| crystal | symmetry | case | experiment | functional | remark | result |
|---|---|---|---|---|---|---|
| NiInSn | #46 | - | - | SG4 | doubtful: the cell and its end members may not have kept one structure | energy of mixing from NiIn2 and NiSn2 in the I4/mcm structure -22.93 meV/atom |
| ZrSi | Cmcm | - | volume 17.49 Å³/atom (diffraction) | DFT (PBEsol) | - | volume 20 Å³/atom |
| RbHBrI | #6 | - | - | DFT (r2SCAN) | without LO-TO splitting | top optical phonon 1636 cm-1 |
| HfZrS4 | #10 | -3% uniaxial strain along [010], other dimensions held | - | HSE06+D3 | without LO-TO splitting | top optical phonon 366 cm-1 |